First-principles data

- NbCu$_3$ in Pm$\bar{3}$m, fixed NbRu$_3$ cell: PBEsol+SOC (remark: doubtful) magnetic moment per atom 0.39 μ_B/atom
- H$_4$NiO$_2$F$_2$ in C2/m: hybrid DFT (HSE06) magnetic moment per atom 0.22 μ_B/atom
- Mn$_2$Co$_4$GeSb in P4/mmm: PBEsol+SOC magnetic moment per atom 1.37 μ_B/atom
- MnPt$_3$Co$_2$ in Pm, fixed MnFe$_3$Co$_2$ cell: DFT-PBEsol magnetic moment per atom 0.43 μ_B/atom
- HfTiVTe$_6$ in P3m1, -1.6% equibiaxial strain in (0001): HSE06+D3(BJ) magnetic moment per atom 0.14 μ_B/atom
- H$_4$MnO$_2$Cl$_2$ in C2/m: DFT-PBEsol (remark: not the ground state) magnetic moment per atom 0.56 μ_B/atom
- MgNiO2 in P4/mmm: DFT-PBEsol magnetic moment per atom 0.06 μ_B/atom
- Mo$_3$Co$_4$Sn$_2$ in P$\bar{3}$m1: AM05 magnetic moment per atom 0.64 μ_B/atom
- MnCu$_5$P in P4/mmm: WC magnetic moment per atom 0.60 μ_B/atom
- HfFe$_4$Co in F$\bar{4}$3m: DFT-PBEsol magnetic moment per atom 1.41 μ_B/atom
- MnFe$_2$Zn in P4/mmm: TASK magnetic moment per atom 1.17 μ_B/atom
- LaMnSi$_2$ in Cmcm: DFT (r2SCAN) (remark: doubtful: the cell isn't fully relaxed) magnetic moment per atom 0.79 μ_B/atom; vs expt.: net moment 0.45 μB/atom (extrapolated to infinite field, at 4.2 K, by magnetic measurements, on a polycrystal)
- NpPd$_2$Si$_2$ in I4/mmm, +2.4% equibiaxial strain in (110): hybrid DFT (HSE06) (remark: not the ground state) magnetic moment per atom 0.86 μ_B/atom
- Co$_2$Al$_3$ in I4/mmm, at a pressure of 4.5 GPa: PBEsol+SOC magnetic moment per atom 0.20 μ_B/atom
- Fe$_4$PdMn$_4$ in I4/mmm: DFT-PBEsol (remark: doubtful) magnetic moment per atom 0.40 μ_B/atom
- RhCo$_3$Ag$_3$Au in P$\bar{4}$m2, fixed RhCo$_3$Ag$_3$Cu cell: WC magnetic moment per atom 0.75 μ_B/atom
- Co$_6$PtGe$_4$ in P3m1: DFT (LDA) magnetic moment per atom 0.25 μ_B/atom
- Mn7NiN2 in P4/mmm, on the lattice of Mn7PdN2: DFT (r2SCAN) (remark: doubtful: the run may have ended in a false, metastable or unconverged electronic or spin state) magnetic moment per atom 1.65 μ_B/atom
- CrVZrN$_3$ in P3m1, -0.75% equibiaxial strain in (0001): DFT-PBEsol magnetic moment per atom 0.37 μ_B/atom
- Ca3Cr2O7 in I4/mmm: DFT (r2SCAN) (remark: not the ground state) magnetic moment per atom 0.33 μ_B/atom
- Rb$_2$MnI$_6$ in Fm$\bar{3}$m, fixed K$_2$MnI$_6$ cell: HSEsol magnetic moment per atom 0.34 μ_B/atom
- MgMnRu$_2$ in R$\bar{3}$m: DFT (r2SCAN) magnetic moment per atom 0.00 μ_B/atom
- Mn$_3$Al$_5$ in Cmmm, -0.75% equibiaxial strain in (001): DFT (r2SCAN) magnetic moment per atom 0.00 μ_B/atom
- VN4 in P-1: hybrid DFT (HSE06) (remark: not the ground state) magnetic moment per atom 0.57 μ_B/atom